Calculated properties

At the MS-B86bl level, the (110) face of MoFe2Pt3 in P4/mmm (film thickness 7.6 Å) shows an electronic density of states near the Fermi level (within about 0.2 eV) of 0.866 states/eV per atom, a spin polarisation near the Fermi level of -25.51 % and a maximum spin magnetic moment on a single atom of 3.211 Bohr magnetons.
According to r²SCAN+SOC, Ga-site Si (SiGa) in Sc4RuCu2Ga in R-3m (site fraction 1/4) has a substitution energy of -0.1 eV.
According to r2SCAN, the (110) face of Co3In2O8 in C2/m (film thickness 4.9 Å) has a VBM depth below vacuum of 5.6 eV.
At the optB88-vdW level, the (001) surface of Sr2Au in Pnnm (11.2 Å film) shows an electronic density of states near the Fermi level (within about 0.2 eV) of 0.596 states/eV per atom.
According to r2SCAN, the neutral O vacancy (VO) (site 6 of 9) in La2Y3LuO9 in P3m1 (45-atom supercell) has a mean outward relaxation of the nearest neighbours around the defect of 0.027 Å and a max. displacement of host atoms of 0.070 Å.
At the r2SCAN level, the neutral C vacancy (VC) (site 1 of 2) in Ti5C4O in R-3m (40-atom supercell) shows an electronic density of states near the Fermi level (within about 0.4 eV) of 0.338 states/eV per atom.
At the EV93 level, a neutral P interstitial (P_i) in RbNa2Cu3P2 in R-3m (32-atom supercell) shows a calculated energy gap between occupied and unoccupied states of 0.000 eV.
At the PBEsol level, Li2Ba2BiSb in Imma shows a formation energy of -0.9 eV atom⁻¹.
According to PBEsol, the (11-20) face of NiCuAl2 in R3m (film thickness 4.1 Å) has a WF of 4.3 eV.
At the PBEsol+D3(BJ) level, BaCa3Se4 in Imma (remark: doubtful: it includes the strain energy of another functional's geometry) shows a formation energy of -2.0 eV atom⁻¹.
According to r²SCAN+SOC, a neutral Zr vacancy in HfZrCu6 in Pmm2 (32-atom cell, from the pure elements) (remark: doubtful: it includes the strain energy of another functional's geometry) has a ΔE_f of 2.6 eV.
According to PBEsol, a neutral Cu interstitial (Cu_i) in CuZnP2O7 in C2 (33-atom supercell) has a net μ_spin per cell of 2 Bohr magnetons and a maximum spin magnetic moment on a single atom of 0.464 Bohr magnetons.
According to HSE06, a neutral S vacancy (site 1 of 2) in LiInS2 in Pna21 (32-atom cell) has a calculated largest energy gap near the Fermi level of 3.054 eV and a calculated energy gap between occupied and unoccupied states of 3.054 eV. Experimentally, undoped LiInS2 (orthorhombic wurtzite-type (beta-NaFeO2 type), Pna21) has a band gap of 3.72 eV (single crystal, 80 K, optical absorption edge).
At the HSE06 level, a (010) film of Ta2NbP (about 14 Å thick (on the ordered crystal's own axes), with Zr for the outermost Nb) shows a WF of 3.8 eV.
At the PBEsol level, BaPbMgN6Ge6O6 in R3 shows a volume of 15 Å^3/atom.
At the HSE06 level, Ca2Ge3O8 in C2/m shows a minimum nearest-neighbour distance of 1.863 Å.
According to HISS, an atomically thin sheet of NbS2F2 in P-1 (layer count 1) has a calculated band gap of 3.4 eV.
According to LDA, Co4Ni in Immm has an electronic density of states near the Fermi level (within about 0.2 eV) of 1.096 states/eV per atom, a spin polarisation near the Fermi level of -73.46 % and a maximum spin magnetic moment on a single atom of 1.686 Bohr magnetons.
At the r²SCAN0 level, a neutral Cr interstitial (Cr_i) in CrVP2O8F2 in P-1 (28-atom supercell) (remark: doubtful) shows a calculated largest energy gap near the Fermi level of 1.643 eV.
According to r²SCAN+D3(BJ), V8Au2AlSiB4 in Imm2 has an electronic density of states near the Fermi level (within about 0.4 eV) of 0.475 states/eV per atom and an energy relative to the composition-weighted average of V4AuAlB2 and V4AuSiB2 in their P-6m2 forms of -3.300 meV atom⁻¹.
At the HSE06+D3 level, TaNbI6Br2 in C2 shows a volume of 36 Å^3/atom.
At the rVV10 level, YHBrI in P-3m1 shows a bulk modulus K of 30 GPa.
At the HSEsol level, the (010) face of SrMgSn in Pnma (film thickness 7.3 Å) shows a calculated band gap of 0.2 eV.
According to BEEF-vdW, the (10-10) face of CuIn6Sb2 in P-62m (film thickness 6.8 Å) has a WF of 4.3 eV.